Simulation summary

1. strontium zinc oxide (1 0 0) surface (Pnma, no. 62), slab thickness = 14.5 Å: BEEF-vdW (remark: doubtful: it includes the strain energy of another functional's geometry) γ_surf 1.1 J/m²
2. YSc4AlN6 (C2/m, no. 12): GGA-PBEsol (remark: without LO-TO splitting) highest phonon wavenumber at q = 0 (without LO–TO splitting) 646 cm-1
3. Ca8PtIn2 (C2/m, no. 12): r²SCAN unit-cell parameter a 18.71 Å, b 5.427 Å, c-axis length 7.212 Å, volumetric mass density 3.567 g/cm3, avg. NN distance rNN 3.091 Å, cell angle beta (conventional cell) 108.6 °
4. PdGeBi (C2/m, no. 12): GGA-PBEsol (remark: without LO-TO splitting) highest phonon wavenumber at q = 0 (without LO–TO splitting) 231 cm-1
5. Ac4CoCl5 (C2/m): r²SCAN unit-cell parameter a 9.576 Å, b 17.61 Å, c-axis length 4.104 Å
6. epsilon-indium monoselenide (P-6m2, no. 187): DD-RSH-CAM theoretical largest energy gap near the Fermi level 1.409 eV, theoretical ε(lowest unoccupied) − ε(highest occupied) 1.409 eV; vs measured: band gap = 1.31 eV (4 K, near-band-edge photoluminescence peak)
7. SrCuO2 (Cmcm), Sn substituting for Cu, 1 in 8: r²SCAN density of states within about 0.4 eV of the Fermi energy 0.231 states/eV per atom
8. In3Ga2N5 (Imm2), neutral In vacancy (site 1 of 2), 30-atom cell, from the pure elements: HSE06 E_form 6.1 eV
9. MnPdTe2 (R3m, no. 160), atomically thin sheet, 2-layer slab: r²SCAN (remark: doubtful) E_vac − EF 5.0 eV
10. HfZr3Au2 (1 1 0) surface (P4mm, no. 99), slab thickness = 9.2 Å: SevenNet-l3i5 (machine-learned potential) γ_surf 1.3 J/m²
11. Ti5TaSb2 (P-4m2, no. 115): optB88-vdW density of states within about 0.4 eV of the Fermi energy 1.406 states/eV per atom
12. lead(IV) sulfide (0 0 1) surface (Pnnm, no. 58), slab thickness = 10.9 Å: MS2 ionization potential 4.3 eV
13. Fe5Al3B2 (P4/mbm, no. 127), point defect V_Al^0 (15-fold site), 40-atom supercell: r²SCAN+rVV10 (remark: doubtful) M_tot per cell 31.77 μ_B
14. NiAs-type SnCu (P63/mmc): LDA density of states within about 0.4 eV of the Fermi energy 0.349 states/eV per atom
15. Cs2BaSn2S4 (0 1 0) surface (C2/m, no. 12), slab thickness = 8.3 Å: LDA ionization potential 3.6 eV
16. Rb2LiRhBr6 (11-20) surface (P-3m1, no. 164), slab thickness = 10.9 Å: HSE06 theoretical electronic band gap 2.8 eV
17. Co2Pt3Ni4 (C2/m, no. 12): EAM (force field) (remark: without LO-TO splitting) highest phonon wavenumber at q = 0 (without LO–TO splitting) 263 cm-1
18. WMo3N2 (P-4m2, no. 115), point defect V_N^0 (next to 2 Mo and 4 W), 24-atom supercell, referenced to the pure elements: HSE06 (remark: doubtful: it includes the strain energy of another functional's geometry) E_form 0.5 eV
19. TaRu2Fe (Fm-3m): TM density of states within about 0.4 eV of the Fermi energy 0.618 states/eV per atom, near-EF spin polarization -28.10 %, highest spin moment of any atom 3.247 μ_B
20. YCu3Al2 (P6/mmm, no. 191), point defect V_Al^0, 54-atom supercell, referenced to the pure elements: PET-OMat-S (machine-learned potential) E_form 1.5 eV
21. AgHg2InS4 (I-42m, no. 121): r²SCAN0 theoretical largest energy gap near the Fermi level 1.659 eV, theoretical ε(lowest unoccupied) − ε(highest occupied) 1.659 eV
22. Mn2Co4ZnIn (P4/mmm): MACE-MPA-0 (machine-learned potential) energy of mixing ΔE_mix (reference states: MnCo2Zn and MnCo2In, both in space group Fm-3m) 14.77 meV/atom
23. In2Al3P2As3 (C2), (100) surface, 9.1 Å film: HISS theoretical electronic band gap 1.8 eV
24. Sr6AgIn (Fmmm, no. 69): GGA-PBEsol (remark: doubtful: it relaxed to a cell whose proportions differ from the given one's by over 8%) average volume per atom 41 Å³ per atom